SevenNet-0 (machine-learned potential) gives trigonal Rh₅NiCu₄ (space group #156) an elastic constant C44 of 48.05 GPa, a ν (Hill average) of 0.371, an aggregate compressional wave velocity V_P of 5.101 km/s, a shear sound speed (polycrystalline) of 2.311 km/s and a Debye temperature from elastic constants of 328.6 K.

SevenNet-l3i5 (machine-learned potential) gives tetragonal Ti₄Mn₃Pd (space group #123) an elastic constant C44 of 38.18 GPa, a ν (Hill average) of 0.362, an aggregate compressional wave velocity V_P of 5.457 km/s, a shear sound speed (polycrystalline) of 2.539 km/s and a Debye temperature from elastic constants of 353.6 K.

r2SCAN meta-GGA gives tetragonal In₄GeSb₂Te (space group #121) an elastic constant C44 of 28.11 GPa, a ν (Hill average) of 0.286, an aggregate compressional wave velocity V_P of 3.610 km/s, a shear sound speed (polycrystalline) of 1.975 km/s and a Debye temperature from elastic constants of 202.4 K.

SevenNet-0 (machine-learned potential) gives Ta2Ru4NiIr (space group P4/mmm) an elastic constant C44 of 29.51 GPa, a ν (Hill average) of 0.427, an aggregate compressional wave velocity V_P of 4.717 km/s, a shear sound speed (polycrystalline) of 1.681 km/s and a Debye temperature from elastic constants of 232.9 K.

PET-OMat-S (machine-learned potential) predicts that tetragonal Mg₆RuS₆O₂ (space group #139) has an elastic constant C44 of 41.01 GPa, a ν (Hill average) of 0.219, an aggregate compressional wave velocity V_P of 6.565 km/s, a shear sound speed (polycrystalline) of 3.937 km/s and a Debye temperature from elastic constants of 503.8 K.

PET-OMat-S (machine-learned potential) gives tetragonal Ni₂AgCu₃ (space group #123) an elastic constant C44 of 81.23 GPa, a ν (Hill average) of 0.358, an aggregate compressional wave velocity V_P of 4.728 km/s, a shear sound speed (polycrystalline) of 2.220 km/s and a Debye temperature from elastic constants of 321.5 K.

PET-OMAD-S (machine-learned potential) predicts that tetragonal KNaAl₂Ge₂ (space group #99) has an elastic constant C44 of 13.60 GPa and a ν (Hill average) of 0.227.

DFT (PBEsol) predicts that tetragonal In₈N₇Sb (space group #115) has an elastic constant C44 of 57.66 GPa, a ν (Hill average) of 0.338, an empirically predicted hardness H_V of 6.075 GPa, an aggregate compressional wave velocity V_P of 4.899 km/s, a shear sound speed (polycrystalline) of 2.423 km/s and a Debye temperature from elastic constants of 313.5 K.

DFT-LDA gives rhombohedral CdHg₃S₃Te (space group #160) an elastic constant C44 of 11.37 GPa, a ν (Hill average) of 0.401, an aggregate compressional wave velocity V_P of 3.295 km/s, a shear sound speed (polycrystalline) of 1.343 km/s and a Debye temperature from elastic constants of 150.8 K.

MACE-MPA-0 (machine-learned potential) gives tetragonal Nb₄Fe₂NiPtSn₄ (space group #82) an elastic constant C44 of 70.63 GPa, a ν (Hill average) of 0.324, an aggregate compressional wave velocity V_P of 5.421 km/s, a shear sound speed (polycrystalline) of 2.766 km/s and a Debye temperature from elastic constants of 350.1 K.

PET-OMat-S (machine-learned potential) predicts that trigonal MgZnMo₂N₄ (space group #164) has an elastic constant C44 of 60.44 GPa, a ν (Hill average) of 0.292, an aggregate compressional wave velocity V_P of 7.622 km/s, a shear sound speed (polycrystalline) of 4.134 km/s and a Debye temperature from elastic constants of 636.8 K.

DFT (PBEsol) predicts that tetragonal Fe₅GaSi₂ (space group #139) has an elastic constant C44 of 169.9 GPa, a ν (Hill average) of 0.259, an aggregate compressional wave velocity V_P of 7.480 km/s, a shear sound speed (polycrystalline) of 4.266 km/s and a Debye temperature from elastic constants of 642.9 K.

MACE-MPA-0 (machine-learned potential) gives tetragonal Ag₄Ru₅ (space group #139) an elastic constant C44 of 59.15 GPa, a ν (Hill average) of 0.290, an aggregate compressional wave velocity V_P of 4.776 km/s, a shear sound speed (polycrystalline) of 2.597 km/s and a Debye temperature from elastic constants of 344.6 K.

PET-OMAD-S (machine-learned potential) predicts that ZrTa3Si2C6 (space group P3m1) has an elastic constant C44 of 53.06 GPa, a ν (Hill average) of 0.332, an aggregate compressional wave velocity V_P of 6.070 km/s, a shear sound speed (polycrystalline) of 3.046 km/s and a Debye temperature from elastic constants of 431.3 K.

Stillinger-Weber (force field) gives rhombohedral Hg₂Zn₅S₄Se₃ (space group #160) an elastic constant C44 of 26.49 GPa, a ν (Hill average) of 0.334, an aggregate compressional wave velocity V_P of 4.416 km/s, a shear sound speed (polycrystalline) of 2.203 km/s and a Debye temperature from elastic constants of 260.5 K.

SevenNet-0 (machine-learned potential) predicts that tetragonal CaRuO₄ (space group #88) (remark: not the ground state) has an elastic constant C44 of 33.59 GPa, a ν (Hill average) of 0.310, an aggregate compressional wave velocity V_P of 5.405 km/s, a shear sound speed (polycrystalline) of 2.835 km/s and a Debye temperature from elastic constants of 397.1 K.

PET-OMat-S (machine-learned potential) gives rhombohedral Mg₃CdWO₆ (space group #160) an elastic constant C44 of 27.83 GPa, a ν (Hill average) of 0.374, an aggregate compressional wave velocity V_P of 5.366 km/s, a shear sound speed (polycrystalline) of 2.409 km/s and a Debye temperature from elastic constants of 341.2 K.

MACE-MPA-0 (machine-learned potential) gives ScTaCo4Ga2 (space group P-6m2) an elastic constant C44 of 59.44 GPa, a ν (Hill average) of 0.326, an aggregate compressional wave velocity V_P of 5.112 km/s, a shear sound speed (polycrystalline) of 2.598 km/s and a Debye temperature from elastic constants of 359.5 K.

PET-OMAD-S (machine-learned potential) predicts that tetragonal Hf₂Sn (space group #140) has an elastic constant C44 of 70.98 GPa, a ν (Hill average) of 0.285, an aggregate compressional wave velocity V_P of 3.987 km/s, a shear sound speed (polycrystalline) of 2.186 km/s and a Debye temperature from elastic constants of 260.3 K.

PET-OMAD-S (machine-learned potential) gives hexagonal La₂PtAs₂ (space group #194) an elastic constant C44 of 42.01 GPa, a ν (Hill average) of 0.340, an aggregate compressional wave velocity V_P of 3.912 km/s, a shear sound speed (polycrystalline) of 1.925 km/s and a Debye temperature from elastic constants of 221.4 K.

PET-MAD-S 1.6 (machine-learned potential) predicts that tetragonal Ba₄Mg₃Zn (space group #123) has an elastic constant C44 of 16.35 GPa, a ν (Hill average) of 0.230, an aggregate compressional wave velocity V_P of 3.044 km/s, a shear sound speed (polycrystalline) of 1.803 km/s and a Debye temperature from elastic constants of 174.5 K.

PET-OMat-S (machine-learned potential) gives tetragonal BaPtCdGa₂ (space group #119) an elastic constant C44 of 12.70 GPa, a ν (Hill average) of 0.384, an aggregate compressional wave velocity V_P of 2.794 km/s, a shear sound speed (polycrystalline) of 1.212 km/s and a Debye temperature from elastic constants of 141.8 K.

GFN1-xTB (tight binding) predicts that hexagonal RhCu₇ (space group #187) has an elastic constant C44 of 5.63 GPa, a ν (Hill average) of 0.413, an aggregate compressional wave velocity V_P of 3.669 km/s, a shear sound speed (polycrystalline) of 1.410 km/s and a Debye temperature from elastic constants of 192.7 K.

MACE-MPA-0 (machine-learned potential) gives Ti2NbGe2 (space group P4/mbm) an elastic constant C44 of 95.48 GPa, a ν (Hill average) of 0.258, an aggregate compressional wave velocity V_P of 6.371 km/s, a shear sound speed (polycrystalline) of 3.637 km/s and a Debye temperature from elastic constants of 476.1 K.

r2SCAN meta-GGA predicts that cubic HfNbMnFe (space group #216) has an elastic constant C44 of 72.29 GPa, a ν (Hill average) of 0.296, an aggregate compressional wave velocity V_P of 5.579 km/s, a shear sound speed (polycrystalline) of 3.003 km/s and a Debye temperature from elastic constants of 408.1 K.

PET-OMat-S (machine-learned potential) predicts that rhombohedral ScCuAl₄Ge₂ (space group #166) has an elastic constant C44 of 45.42 GPa, a ν (Hill average) of 0.264, an aggregate compressional wave velocity V_P of 5.883 km/s, a shear sound speed (polycrystalline) of 3.331 km/s and a Debye temperature from elastic constants of 419.3 K.

Measurements on TiTaNb (alloy, Im-3m) find a Debye temperature of 222 K (calorimetric, T³ term of normal-state heat capacity). MACE-MPA-0 (machine-learned potential) predicts that TiTaNb (space group P3m1) has an elastic constant C44 of 28.96 GPa, a ν (Hill average) of 0.405, an aggregate compressional wave velocity V_P of 4.321 km/s, a shear sound speed (polycrystalline) of 1.730 km/s and a Debye temperature from elastic constants of 223.4 K.

PET-OMat-S (machine-learned potential) predicts that tetragonal Cr₂FeGaN (space group #123) has an elastic constant C44 of 93.12 GPa, a ν (Hill average) of 0.236, an aggregate compressional wave velocity V_P of 6.255 km/s, a shear sound speed (polycrystalline) of 3.675 km/s and a Debye temperature from elastic constants of 544.7 K.

PET-OMat-S (machine-learned potential) gives rhombohedral Ni₃GaVSe₈ (space group #160) an elastic constant C44 of 17.12 GPa, a ν (Hill average) of 0.301, an aggregate compressional wave velocity V_P of 3.732 km/s, a shear sound speed (polycrystalline) of 1.993 km/s and a Debye temperature from elastic constants of 243.9 K.

MACE-MPA-0 (machine-learned potential) predicts that trigonal SrTaAsO₆ (space group #149) has an elastic constant C44 of 33.01 GPa, a ν (Hill average) of 0.293, an aggregate compressional wave velocity V_P of 5.171 km/s, a shear sound speed (polycrystalline) of 2.799 km/s and a Debye temperature from elastic constants of 385.0 K.

SevenNet-0+D3(BJ) (machine-learned potential) predicts that trigonal Ca₂ZnO₃ (space group #164) has an elastic constant C44 of 46.39 GPa, a ν (Hill average) of 0.365, an aggregate compressional wave velocity V_P of 6.348 km/s, a shear sound speed (polycrystalline) of 2.925 km/s and a Debye temperature from elastic constants of 425.1 K.

DFT (PBEsol) gives LuVN2 (space group P63/mmc) an elastic constant C44 of 173.9 GPa, a ν (Hill average) of 0.224, an aggregate compressional wave velocity V_P of 6.922 km/s, a shear sound speed (polycrystalline) of 4.127 km/s and a Debye temperature from elastic constants of 623.4 K.